Simulation summary

PET-OMat-S (machine-learned potential) run on HfNiC2 in P4/nmm, #129 finished: volume = 10 Å³ per atom
MACE-MPA-0 (machine-learned potential) run on Co4Ga in I4/m, #87 finished: formation energy = -0.1 eV per atom
MACE-MPA-0 (machine-learned potential) run on HfNbW2Si2 in Amm2, #38 (remark: without LO-TO splitting) finished: highest zone-center phonon = 354 cm⁻¹
LDA run on SiF4 in I-43m, #217 finished: bulk modulus = 17 GPa
r2SCAN run on CoNi2Cu3Sn6 in P3m1, on the lattice of CoAu2Cu3Sn6 finished: density of states within about 0.4 eV of the Fermi level = 0.536 states/eV per atom
r2SCAN run on La6GeBi2 in Amm2, #38 finished: density = 7.405 g/cm³, mean distance to the nearest neighbour = 3.171 Å, lattice constant a = 4.551 Å, lattice constant b = 15.13 Å, lattice constant c = 8.623 Å, mean distance from the Bi site to its 9 nearest neighbours = 3.461 Å
r2SCAN run on CoCu3Ni4 in P4/mmm, #123 finished: magnetic moment = 0.5 μB per atom
PBEsol run on B-Ta2O5 in C2/c, +0.5% biaxial strain in the (001) plane finished: volume = 12 Å³ per atom; vs lab value: unstrained Ta2O5 (Pmmm): volume 12.73 Å³/atom (diffraction)
MACE-MPA-0 (machine-learned potential) run on RbSrSb in P63/mmc, #194 finished: bulk modulus = 26 GPa
PBEsol run on Ge6Si5C5 in Cm, #8 finished: volume = 15 Å³ per atom
PBEsol run on ordered PbCd0.5Zn0.5Se2 in Pm, #6, 1 GPa finished: calculated band gap = 0.8 eV
HSE06 run on TaCoIr in P63/mmc, #194 finished: density of states within about 0.2 eV of the Fermi level = 0.480 states/eV per atom, shear modulus (Hill average) = 150.8 GPa, Young's modulus (Hill average) = 389.7 GPa, Poisson's ratio (Hill average) = 0.292, longitudinal speed of sound in a polycrystal = 5.410 km/s, transverse speed of sound in a polycrystal = 2.932 km/s